DFT results

With HSE06, we obtain for InGa2B2As5 in No. 160 (under 1.5 GPa pressure) a computed energy gap of 0.25 eV.

With TASK, we obtain for wurtzite CdS in No. 186 (-1% uniaxial deformation along [11-20]) a computed energy gap of 2.69 eV. Measurements on unstrained CdS (hexagonal, P63mc) find a band gap of 2.53 eV.

Calculations on alpha-ZrNCl with HSE06+D3(BJ) yield a computed energy gap of 2.93 eV. In experiments on ZrNCl (R-3m), the band gap is 2.5 eV.

Calculations on Pb4Se2STe in Cmmm with LAK yield a computed energy gap of 1.05 eV.

With HSE06@PBE, we obtain for rock-salt NaBr in No. 225 a computed energy gap of 5.31 eV. As measured, it has a band gap of 7.1 eV.

With HSE06, we obtain for MgCdZnS3 (magnesium cadmium zinc sulfide) in No. 160 a computed energy gap of 2.86 eV.

With HSE06, we obtain for Al3BAs4 in No. 38 a computed energy gap of 1.22 eV.

Calculations on Rh2AuGe (rhodium gold germanide) in No. 123 (using the Rh2CuGe cell parameters) with PBEsol yield a computed energy gap of 0.00 eV.

Calculations on RbKO (rubidium potassium oxide) in No. 131 with PBEsol yield a computed energy gap of 1.47 eV.

Calculations on Ca3ZnN2O in No. 123 with vdW-DF3-opt1 yield a computed energy gap of 0.49 eV.

Calculations on ordered Mg0.75Zn0.25Se0.25Te0.75 in No. 8 with HISS yield a computed energy gap of 2.90 eV.

With r²SCAN, we obtain for CaP4 (calcium phosphide) in No. 14 a computed energy gap of 0.59 eV.

With rVV10, we obtain for 1T-SnSe2 in P-3m1 (+1.12% shear strain between [11-20] and [0001]) (remark: doubtful: it relaxed to a cell whose proportions differ from the given one's by over 8%) a computed energy gap of 0.11 eV. Measurements on unstrained SnSe2 (P-3m1) find a band gap of 1.23 eV (piezoreflectance and absorption).

Calculations on ordered K1.5Rb0.5Se0.5Te0.5 in No. 160 with RS-DDH yield a computed energy gap of 3.80 eV.

Calculations on NbW in Cmmm with HSEsol yield a computed energy gap of 0.00 eV.

With HSEsol+SOC, we obtain for ordered CaAuP0.5Sb0.5 in No. 156 (under 2 GPa pressure) a computed energy gap of 0.00 eV.